How well do first-principles methods describe tetragonal BaTiO3 (P4mm)?

### C44
| source | value | notes |
|---|---|---|
| HSE06+D3 | 107 GPa | calculated |
| measured | 54.35 GPa | tetragonal, single crystal, 298 K |
| measured | 54.3 GPa | tetragonal, single crystal, constant electric field (E = 0) |
| measured | 56.2 GPa | tetragonal, single crystal, 298 K, constant electric field |

### Shear modulus
| source | value | notes |
|---|---|---|
| HSE06+D3 | 99.9 GPa | calculated |
| measured | 67 GPa | tetragonal, polycrystal, 293 K, isotropic average from single-crystal data |
| measured | 37 GPa | 298 K |
| measured | 38 GPa | ceramic, 298 K, about 99% dense, ultrasonic |

### C66
| source | value | notes |
|---|---|---|
| HSE06+D3 | 142 GPa | calculated |
| measured | 113.12 GPa | tetragonal, single crystal, 298 K |

### Highest zone-center phonon (calculated without LO-TO splitting)
| source | value | notes |
|---|---|---|
| MACE-MPA-0+D3(BJ) (machine-learned potential) | 520.7 cm⁻¹ | calculated |
| SevenNet-0 (machine-learned potential) | 600.1 cm⁻¹ | calculated |
| SevenNet-l3i5+D3(BJ) (machine-learned potential) | 531.5 cm⁻¹ | calculated |
| hybrid DFT (HSE06) | 584 cm⁻¹ | calculated |
| r2SCAN+D3(BJ) | 541 cm⁻¹ | calculated |
| PW91 | 544.3 cm⁻¹ | calculated |
| DFT (r2SCAN) | 551.9 cm⁻¹ | calculated |
| DFT (PBEsol) | 520.5 cm⁻¹ | calculated |
| DFT (PBE) | 572.6 cm⁻¹ | calculated |
| DFT (LDA) | 506.4 cm⁻¹ | calculated |
| SOGGA | 504 cm⁻¹ | calculated |
| r2SCAN+D3(BJ)-ATM | 543.2 cm⁻¹ | calculated |
| revPBE+U | 557.7 cm⁻¹ | calculated |
| SevenNet-0+D3(BJ) (machine-learned potential) | 548.3 cm⁻¹ | calculated |
| measured | 515 cm⁻¹ | single crystal, Raman |
| measured | 519 cm⁻¹ | polycrystal, Raman |

### C13
| source | value | notes |
|---|---|---|
| HSE06+D3 | 95.1 GPa | calculated |
| measured | 111 GPa | - |
| measured | 123 GPa | tetragonal, 298 K |
| measured | 114 GPa | Brillouin scattering |

### Young's modulus
| source | value | notes |
|---|---|---|
| HSE06+D3 | 245 GPa | calculated |
| measured | 110 GPa | 298 K, poled ceramic |
| measured | 118 GPa | ceramic |